Calculated properties

formula & space group & theory & remark & ΔEf [eV per atom] & measured \\
\hline
SnGe4Se2Te3 & Cm & PBEsol & - & -0.18 & - \\
LiNbO3 & C2/c & LDA & doubtful: it includes the strain energy of another functional's geometry & -2.90 & LiNbO3 (rhombohedral, R3c): formation enthalpy -2.782 eV/atom (powder, 298 K, oxide melt solution calorimetry with thermochemical cycle) \\
Al2PSb & Cm & PBE & - & -0.35 & - \\
MgCd3S2Se2 & Cm & PET-MAD-S 1.6 (machine-learned potential) & - & -0.98 & - \\